Computed values

According to DFT-PBEsol, orthorhombic TbMnO<sub>3</sub> (remark: of the electrons alone, at long wavelengths) has an index of refraction of 3.18 and a birefringence magnitude of 0.569.

As measured, Na3SbS4 (P-421c) has a = 7.145, c = 7.277 Å (tetragonal). At the r²SCAN-L level, tetragonal Na3SbS4 (P-421c) shows an a-axis lattice constant of 7.084 Å and a c lattice constant of 7.291 Å.

Experiment gives RhAs3 (Im-3) a volume of 18.86 Å³/atom (diffraction). According to rVV10, skutterudite RhAs<sub>3</sub> has a volume per atom of 20.4 Å³/atom.

At the r²SCAN, harmonic level, pyrochlore La<sub>2</sub>Hf<sub>2</sub>O<sub>7</sub> shows a highest zone-centre mode frequency (LO/TO splitting included) of 756 cm⁻¹.

At the optB86b-vdW level, rutile-type OsO<sub>2</sub> shows a magnetic moment per atom of 0.00 μB/atom.

Measurements on SbAs (R3m) find a = 4.066, c = 10.889 Å (single crystal, 295 K, single-crystal X-ray diffraction). According to vdW-DF3-opt2, rhombohedral SbAs (No. 160) has an a-axis lattice constant of 4.086 Å and a c lattice constant of 10.865 Å.

According to r²SCANh, orthorhombic Na<sub>2</sub>W<sub>2</sub>O<sub>7</sub> (No. 64) has a calculated minimum direct band gap of 5.28 eV.

Experiment gives KVO3 (Pbcm) a refractive index of 1.72 (at 589 nm, least principal value) and a size of the birefringence of 0.142. According to DFT-HSE06, orthorhombic KVO<sub>3</sub> (No. 57) (remark: of the electrons alone, at long wavelengths) has an index of refraction of 1.70 and a birefringence magnitude of 0.0845.

At the SCAN level, NH<sub>4</sub>Cl phase III shows an isotropic shear modulus of 14.8 GPa, an orientation-averaged Young's modulus of 37.7 GPa, an orientation-averaged Poisson's ratio of 0.272, a single-crystal elastic constant C11 of 48.4 GPa, a single-crystal elastic constant C12 of 17.2 GPa and a single-crystal elastic constant C13 of 17.2 GPa.

In experiments on Y2S3 (P21/m), the band gap is 2.58 eV (monoclinic). According to rVV10, δ-Y<sub>2</sub>S<sub>3</sub> (No. 11) has a calculated minimum direct band gap of 1.49 eV.

Experimentally, Fe3Al (Fm-3m) has a Young's modulus of 141 GPa (D03, 298 K), a C11 of 179 GPa (sound velocities) and a C12 of 131 GPa (298 K). At the rev-vdW-DF2 level, cubic Fe<sub>3</sub>Al (No. 225) shows an isotropic shear modulus of 79.7 GPa, an orientation-averaged Young's modulus of 209 GPa, an orientation-averaged Poisson's ratio of 0.311, a single-crystal elastic constant C11 of 226 GPa, a single-crystal elastic constant C12 of 164 GPa and a single-crystal elastic constant C13 of 164 GPa.

According to MS2, CdI2-type HfTe<sub>2</sub> has a calculated E<sub>g</sub> of 0.00 eV.

At the MS2 level, La2O2Te (I4/mmm) shows a formation energy of -3.12 eV atom⁻¹.

Experiment gives Pd2Ga (Pnma) a volume of 14.43 Å³/atom (295 K, diffraction). At the DFT-HSE06 level, Pd2Ga (Pnma) shows a volume per atom of 14.7 Å³/atom.

According to revTPSS, hcp Mg (P63/mmc) (remark: the same as without the splitting, since it has no polar mode) has a highest zone-centre mode frequency (LO/TO splitting included) of 252 cm⁻¹.

In the lab, V3Sn (Pm-3n) shows a formation enthalpy of -66.9 kJ/mol, or -0.173 eV/atom (cubic, 298 K). According to DFT-r2SCAN, A15 V<sub>3</sub>Sn (No. 223) has a formation energy of -0.15 eV atom⁻¹.

According to vdW-DF-cx, triclinic Fe<sub>2</sub>B<sub>2</sub>O<sub>5</sub> (No. 2) (remark: in its own antiferromagnetic order) has a magnetic moment per atom of 0.00 μB/atom.

When CuFeS2 (I-42d) is measured, the formation enthalpy is -194 kJ/mol (at 298.15 K, from equilibrium measurements). At the DFT-PBEsol level, chalcopyrite CuFeS<sub>2</sub> shows a formation energy of -0.36 eV atom⁻¹.

Experimentally, TiPt (Pmma) has a = 4.592, b = 2.761, c = 4.838 Å (powder, on the paper's own axes). According to r²SCAN0, B19 TiPt (No. 51) has an a-axis lattice constant of 4.573 Å, a b of 2.750 Å and a c lattice constant of 4.846 Å.

Experimentally, V5O9 (P-1) has a volume of 10.00 Å³/atom (diffraction). At the DFT-r2SCAN level, Magnéli phase V<sub>5</sub>O<sub>9</sub> shows a volume per atom of 10.0 Å³/atom.

Measurements on SrBi2Nb2O9 (Cmc21) find a = 25, b = 5.506, c = 5.506 Å (diffraction, on the paper's own axes). At the optB86b-vdW level, ferroelectric SrBi<sub>2</sub>Nb<sub>2</sub>O<sub>9</sub> shows an a-axis lattice constant of 24.880 Å, a b of 5.566 Å and a c lattice constant of 5.568 Å.

According to DFT-PBE, rhombohedral GdFe<sub>3</sub>(BO<sub>3</sub>)<sub>4</sub> (No. 155) (remark: in its own antiferromagnetic order) has a magnetic moment per atom of 0.00 μB/atom.

At the BLYP level, MnWO4 (P2/c) shows a single-crystal elastic constant C33 of 241 GPa, a single-crystal elastic constant C44 of 49.9 GPa and a single-crystal elastic constant C66 of 18.1 GPa.

As measured, Cu2CdGeS4 (Pmn21) has a band gap of 2.05 eV (orthorhombic). At the an optimally tuned hybrid with spin-orbit coupling level, wurtzite-stannite Cu2CdGeS4 (Pmn21) (on the r2SCAN structure) shows a calculated E<sub>g</sub> of 1.87 eV.

At the B3LYP level, orthorhombic perovskite SrZrO<sub>3</sub> (No. 62) shows a calculated minimum direct band gap of 5.64 eV.

Measurements on Sc2O3 (Ia-3) find an optical gap of 5.65 eV (polycrystal, Tauc analysis of the UV absorption edge). At the G0W0@r²SCAN level, cubic Sc2O3 (Ia-3) (on the r2SCAN structure) shows a calculated minimum direct band gap of 6.50 eV.

According to B3LYP, tetragonal BaMn<sub>2</sub>P<sub>2</sub> (No. 139) (remark: in its own antiferromagnetic order) has a magnetic moment per atom of 0.00 μB/atom.

At the optB88-vdW level, LiSrAl3N4 (P-1) shows a formation energy of -1.41 eV atom⁻¹.

Experiment gives CsB3O5 (P212121) an optical gap of 7.42 eV (absorption edge). At the B3LYP level, orthorhombic CsB<sub>3</sub>O<sub>5</sub> (No. 19) (geometry: r2SCAN) shows a calculated minimum direct band gap of 7.53 eV.

Experimentally, P4O10 (R3c) has a formation enthalpy of -3009.9 kJ/mol (H (hexagonal)). According to BEEF-vdW, with its ensemble's spread, hexagonal P4O10 (R3c) has a formation energy of -1.90 eV atom⁻¹.

Experiment gives Ga2Se3 (Cc) a band gap of 1.98 eV (β, 300 K, electrical). At the B3LYP level, β-Ga<sub>2</sub>Se<sub>3</sub> (geometry: r2SCAN) shows a calculated minimum direct band gap of 2.36 eV.

According to BLYP, trigonal Cs<sub>3</sub>Bi<sub>2</sub>I<sub>6</sub>Cl<sub>3</sub> (No. 164) (remark: it relaxed far from the starting structure) has a volume per atom of 62.6 Å³/atom.